DFT results

Within PET-OMat-S (machine-learned potential), Ti₃Ag in Pm3̄m, #221 (biaxial ε∥ = +2%, (001) plane) is found to have a V/N of 17 Å³/atom. In experiments on unstrained Ti3Ag (P4/mmm), the volume is 17.31 Å³/atom (diffraction).